Simulation summary

* In2 S1 Se2 [R3m, rhombohedral]: evGW@r2SCAN calculated direct gap Eg,dir 1.264 eV
* Rb4CsI5 [Immm]: LDA calculated direct gap Eg,dir 3.569 eV
* C₅₂H₄₆O₄ [P1̄, triclinic], P = 3 GPa: HSE06+D3(BJ) calculated direct gap Eg,dir 2.644 eV
* In1 Pt2 Sb1 Ti2 [I4̄2d, tetragonal], +1.2% biaxial strain parallel to (001): HSE06 calculated direct gap Eg,dir 1.237 eV, strain energy Es 3.509 meV atom⁻¹, ⟨σ∥⟩ (tension positive) 2.520 GPa
* C7H5BrTe2 [P21]: r2SCAN+D3(BJ) calculated direct gap Eg,dir 0.588 eV
* Ba3Bi2P4 [C2/c]: LC-ωPBE calculated direct gap Eg,dir 5.821 eV
* Al1 N4 Sc1 Y2 [Cmmm, orthorhombic]: HSE06 calculated direct gap Eg,dir 1.454 eV
* ZnSe (zinc(II) selenide) [P6₃mc, hexagonal]: HSE06 calculated direct gap Eg,dir 2.520 eV [experiment: ZnSe (F-43m): band gap = 2.7 eV (bulk)]
* Pb1 S2 Sn1 [Amm2, orthorhombic], -1% biaxial strain parallel to (001): RS-DDH calculated direct gap Eg,dir 1.066 eV
* Cu2CdCl4 [I-42m], on the lattice of Cu2ZnCl4: PBEsol calculated direct gap Eg,dir 0.726 eV
* Se12 Ti3 Zr1 [Cm, monoclinic], uniaxially strained by +1% along [100]: r2SCAN+rVV10 calculated direct gap Eg,dir 0.362 eV
* NaLi2Rh3O6 [R-3]: TPSS calculated direct gap Eg,dir 1.604 eV
* β-manganese dioxide, -0.75% biaxial strain parallel to (001): HISS calculated direct gap Eg,dir 2.627 eV, largest local magnetic moment (spin contribution) 2.565 μB [experiment: unstrained MnO2 (rutile, P42/mnm): ordered moment = 2.34 μB (for Mn, neutron scattering); unstrained MnO2 (β, P42/mnm): band gap = 0.26 eV]
* Ge7 Se6 Te1 [C2/m, monoclinic]: HSE06 calculated direct gap Eg,dir 0.262 eV
* C16H22O8 [P-1]: HSE06+D3(BJ) (remark: doubtful: the cell isn't fully relaxed) calculated direct gap Eg,dir 3.993 eV, directionally averaged hole effective mass (harmonic mean) 3.890 m_e
* KTe (dipotassium ditelluride) [Pbam, orthorhombic], at the lattice parameters of RbTe: MS0 calculated direct gap Eg,dir 1.289 eV
* Hg3Zn3S4Se2 [P3m1], -0.75% uniaxial strain along [11-20]: HSE06 calculated direct gap Eg,dir 0.706 eV, strain energy Es 0.271 meV atom⁻¹, longitudinal stress in uniaxial tension (+) or compression (−) -0.447 GPa
* Mg2 Pb2 S1 Se3 [P3m1, trigonal]: HSE06 calculated direct gap Eg,dir 2.287 eV
* RbKSrCr2O8 [R3m], +1.5% biaxial strain in the (0001) plane: DD-PBE0 calculated direct gap Eg,dir 6.305 eV
* C₇H₁₁NO₄ [P2₁, monoclinic]: DD-r2SCANH calculated direct gap Eg,dir 8.628 eV
* Be1 Pb1 Se4 Zn2 [P3m1, trigonal]: HSE06 calculated direct gap Eg,dir 1.894 eV, directionally averaged hole effective mass (harmonic mean) 0.448 m_e
* Cd1 Hg2 Mg1 Se4 [P1̄, triclinic], +2.4% biaxial strain parallel to (010): LC-ωPBE calculated direct gap Eg,dir 6.649 eV
* B2 Ba1 Be2 F2 O6 Zn1 [P3̄, trigonal]: GLLB-SC calculated direct gap Eg,dir 8.567 eV
* Mg2TiO4 [Imma], -0.8% biaxial strain in the (010) plane: r2SCAN0 calculated direct gap Eg,dir 6.227 eV
* MgBeSi2As4 [I-4]: PBEsol calculated direct gap Eg,dir 1.049 eV
* Cd3 S4 Se1 Zn2 [Imm2, orthorhombic]: HSE06 calculated direct gap Eg,dir 0.967 eV
* K2NiF4-type calcium orthogermanate [I4/mmm, tetragonal], uniaxially strained by +1.5% along [110]: vdW-DF-cx calculated direct gap Eg,dir 3.173 eV
* CH₃F₂NOS [P1̄, triclinic], P = 1 GPa: rVV10 calculated direct gap Eg,dir 4.512 eV
* beta-acetonitrile (MeCN): HSE12 calculated direct gap Eg,dir 8.880 eV, directionally averaged hole effective mass (harmonic mean) 2.004 m_e
* Ca3 Hf1 O7 Ti1 [I4mm, tetragonal], P = 12 GPa: GW (G0W0@r2SCAN) calculated direct gap Eg,dir 4.262 eV
* Ba1 O6 Pb2 Zr1 [P4mm, tetragonal]: revTPSS calculated direct gap Eg,dir 1.565 eV
* B3 Ca5 F1 O9 [Cm, monoclinic], [100], [010] shear strain component = +6.75%: HSEsol calculated direct gap Eg,dir 5.931 eV, median photon energy of the optical transitions 12.20 eV